According to r2SCAN+D3(BJ), a neutral S vacancy (V_S) (site 6 of 6) in TaMoS₃Se (space group #156) (supercell of 36 atoms) has an electronic density of states near the Fermi level (within about 0.4 eV) of 0.279 states/eV per atom.
At the BEEF-vdW level, La₈P₄S₃ (space group #12) shows a formation energy from the elements of -1.77 eV atom⁻¹.
According to hybrid DFT (HSE06), Cu2Sb-type MnAlGe (space group #129) has an electronic density of states near the Fermi level (within about 0.4 eV) of 0.319 states/eV per atom, a spin polarisation of the electronic states near the Fermi level of -33.46 % and a largest local magnetic moment (spin contribution) of 3.352 Bohr magnetons. In experiments on it, the ordered moment is 1.4 μB (powder, for Mn, neutron diffraction).
At the r2SCAN+rVV10 level, Sn substituting for Co in CoCl3 (space group C2/m) (1 in 8) (remark: doubtful: the cells may be in different spin or electronic states, so their differences needn't come from the stated change) shows a lattice parameter a of 6.006 Å, a unit-cell parameter b of 10.59 Å, a c-axis lattice parameter of 6.050 Å, an average distance from the dopant site to its 6 nearest neighbors of 2.445 Å and a relative change in mean atomic volume of 14.55 %.